formula, space group, case, theory, remark, result, experiment
tetragonal PbMg2GeAs4, #82, -, r2SCAN meta-GGA, -, lowest zone-center optical phonon frequency (negative if imaginary) 60.03 cm^-1, -
Ca2Ir3As, R-3m, -, DFT (PBEsol), -, atomic volume 17.4 Å^3/atom, -
trigonal V2TiZr3C6, #156, on the lattice of Ta3TiV2C6, vdW-DF-C09, -, density of states N(E) averaged over approximately EF ± 0.4 eV 0.328 states/eV per atom, -
rhombohedral Ti2SiN, #160, -, DFT (PBEsol), -, ⟨ρλ⟩ (orientational average) 13.52 10⁻¹⁶ Ω m²; resistivity–mean free path product in the basal plane 9.731 10⁻¹⁶ Ω m²; ρλ along the c-axis 61.18 10⁻¹⁶ Ω m²; Poisson's ratio νH in the Hill approximation 0.237; longitudinal sound velocity vl (polycrystalline) 8.702 km s⁻¹; shear sound speed (polycrystalline) 5.110 km s⁻¹, -
Au2Pd3In, P-6m2, -, SOGGA, -, density of states N(E) averaged over approximately EF ± 0.2 eV 1.199 states/eV per atom, -
orthorhombic InRh5CoMo, #47, -, r2SCAN meta-GGA, -, net spin moment 0.27 μB/atom, -
rhombohedral Lu4Ba3O9, #148, -, SCAN+rVV10, -, theoretical min. direct gap 3.833 eV, "Lu4Ba3O9 (R3): band gap = 5.64 eV (powder, diffuse reflectance)"
cubic SnCu2Y, #225, -, DFT (PBEsol), -, atomic volume 17.5 Å^3/atom, -
tetragonal GaCu2SbSe4, #121, -, PET-OMat-S (machine-learned potential), doubtful: the cell is unstable against strain in DFT, second-order elastic constant C11 73.58 GPa; second-order elastic constant C12 53.11 GPa; second-order elastic constant C13 45.40 GPa; second-order elastic constant C33 60.92 GPa; second-order elastic constant C44 -5.18 GPa, -
tetragonal PdMgSrGe2, #119, -, HSE03, -, theoretical E_gap 0.00 eV, -
hexagonal ordered Al0.5In0.5Ni, #194, -, HSE06 hybrid DFT, doubtful: it includes the strain energy of another functional's geometry, heat of formation -0.41 eV/atom, -
BeHgZn3S5, R3m, -, DD-r2SCANH+SOC, -, theoretical E_gap 2.40 eV, -
trigonal PbSn2Si, #156, at 1.5 GPa, BEEF-vdW, -, density of states N(E) averaged over approximately EF ± 0.2 eV 0.228 states/eV per atom, -
monoclinic RuPSe, #14, at 3 GPa, r2SCAN meta-GGA, -, maximum distance from Se to its first-shell neighbors 2.432 Å; volume change -1.738 %, -
NaLiCdO2, C2/m, +2.25% biaxial strain in the (001) plane, r2SCAN+D3(BJ), -, atomic volume 12.8 Å^3/atom, -
tetragonal PdAgMn4Nb6, #139, -, HSE06 hybrid DFT, -, heat of formation 0.43 eV/atom, -